First-principles data

[DFT-PBEsol] intermetallic NbPt2Co (space group #123): V/N = 14.2 Å3/atom
[DFT-PBEsol] ordered AgAl0.5Ga0.5S0.5Te1.5 (space group #1): V/N = 27.3 Å3/atom
[MEAM (force field)] aluminum nitride: V/N = 10.4 Å3/atom; vs measured: volume = 10.43 Å³/atom (diffraction)
[DFT (LDA)] MnPd5As (space group P4/mmm), spins parallel: V/N = 14.8 Å3/atom